DFT results

compound; space group; case; lab value; method; remark; result
Ga2 Hf3 Ta1; Fmm2, orthorhombic; (131) surface; -; r²SCAN; -; E_surf 2.1 J m-2
B12 Pr1 Rb1; Fm-3m, cubic; hydrogen interstitial; -; r²SCAN; 4f moments left out; H-induced change in net cell magnetic moment (one atom added) 0.00 Bohr magnetons
BaMg3GeN4; P-1; -; -; HSE06; -; formation enthalpy -0.7 eV/atom
Ga2 Mg1 N4 Si1; Pmn21, orthorhombic; (110) surface, atoms: as cut; -; r²SCAN+rVV10; -; "ionization potential (semilocal DFT) 5.36 eV; CBM depth below vacuum (semi-local functional) 1.76 eV"
La1 Te4 Tl1; P4/nbm, tetragonal; (001) surface; -; r²SCAN; -; VBM depth below vacuum 3.9 eV
Ga1 In3 P4; I-42m, tetragonal; (211) surface; -; r²SCAN+rVV10; -; E_surf 1.0 J m-2
rock salt zinc monoxide; Fm-3m, cubic; -; ZnO (P63mc): volume = 11.80 Å³/atom (diffraction); r²SCAN; -; V/N 10 Å³ per atom
Cu1 K1 Te2; P21/c, monoclinic; -; -; HSE06; -; "computed min. direct gap 1.63 eV; computed SOC-corrected band gap 1.27 eV"
Cu3 Ga1; P63/mmc, hexagonal; (0001) surface; -; the study of adsorption in HSE06 (starting from r²SCAN's structures); -; HSE06 ΔE_ads(S) -0.702 eV
Ba2 Ga1 Pr1 S5; Fmmm, orthorhombic; -; -; HSE06; 4f levels left out; "computed min. direct gap 2.49 eV; computed SOC-corrected band gap 2.48 eV"
Ru1 V3 Zr2; P63/mmc, hexagonal; (11-20) surface; -; r²SCAN; -; vacuum work function 3.9 eV
Al1 C1 N1 Si1; P3m1, trigonal; -; -; r²SCAN; -; "rigidity modulus 160 GPa; E 385 GPa"
Cu3 Nd1 S3; P-31m, trigonal; -; -; r²SCAN; -; "rigidity modulus 34 GPa; E 91 GPa"
Ca4 La1 Te5; R-3m, rhombohedral; -; -; r²SCAN+rVV10; -; "mean surface energy of the equilibrium morphology 0.485 J m-2; percentage of total facet area from the dominant form in the equilibrium morphology 100 %; flatness of the equilibrium crystal shape 1; particle elongation (Gibbs–Wulff construction) 1.01; sphericity of the Wulff shape 0.81; energy of formation of a 5 nm nanocrystal -1.749 eV/atom"
Ca4 Hf1 N4; P-1, triclinic; -; -; HSE06; -; computed energy gap 2.1 eV
W7Mo; R-3m; -; -; revTPSS; -; computed energy gap 0.0 eV
F5 Sr2; Ibam, orthorhombic; -; -; r²SCAN+rVV10; -; "rigidity modulus 41 GPa; E 104 GPa"
Bi1 Cs1 Te2; R-3m, rhombohedral; neutral tellurium monovacancy, μ_Te at the Te-rich limit; -; r²SCAN+rVV10; -; formation energy E_f 2.4 eV
Ba8 Mg1 O24 Zn15; Fmm2, orthorhombic; -; -; r²SCANh; -; "computed SOC-corrected band gap 3.03 eV; mass per unit volume 6.53 g/cm^3; ΔE vs. competing phases 27 meV per atom"
Ta3 W5; Im-3m, cubic; nitrogen interstitial; -; revTPSS; -; "binding energy of a single interstitial N atom 0.44 eV; partial atomic volume of a single added N atom 7.4 Å³; N-induced change in net cell magnetic moment (one atom added) 0.00 Bohr magnetons"
Pb4 Pd1 Rh1; I422, tetragonal; -; -; PBEsol; -; K0 88 GPa
Ge6 Pt4 Sc5; Immm, orthorhombic; -; -; r²SCAN; -; "rigidity modulus 63 GPa; E 164 GPa"
Ga16 Hf6 Pd7; Fm-3m, cubic; -; -; r²SCAN; -; mean energy for a set of vacant lattice sites 0.05 eV
Mg3 S4 Zn1; Pmn21, orthorhombic; -; -; HSE06; -; computed min. direct gap 4.29 eV